Within BLYP, Pb2LaTaO6 [R-3] is found to have a calculated minimum direct band gap of 2.928 eV.
Within r²SCAN, MgCd4S3Te2 [R3m] (on the lattice of MgZn4S3Te2) is found to have a calculated minimum direct band gap of 0.765 eV.
As measured, CdAl2Se4 (I-4) has a band gap of 3.07 eV (single crystal, 85 K, transmittance and reflectance). Within PBEsol, defect chalcopyrite CdAl2Se4 is found to have a calculated minimum direct band gap of 2.008 eV.
Sr2CoH5 [I4mm] was studied in PBEsol, where its calculated minimum direct band gap equals 0.438 eV.
triclinic C20H10N4O2 [No. 2] (pressure: 4 GPa) was studied in r2SCAN+D3(BJ), where its calculated minimum direct band gap equals 1.198 eV.
Within MGGAC, C6H8N3S5Re [P-1] is found to have a calculated minimum direct band gap of 1.880 eV.
Experimentally, unstrained C (diamond, Fd-3m) has a smallest direct gap of 7.4 eV (300 K). Within mBJ, monoclinic C [No. 12] (-1% strain applied along the [100] axis) is found to have a calculated minimum direct band gap of 5.303 eV.
In experiments on unstrained PbWO4 (scheelite, I41/a), the band gap is 3.9 eV. Within LDA, scheelite-type PbWO4 [No. 88] (-0.5% strain applied along the [001] axis) is found to have a calculated minimum direct band gap of 3.355 eV.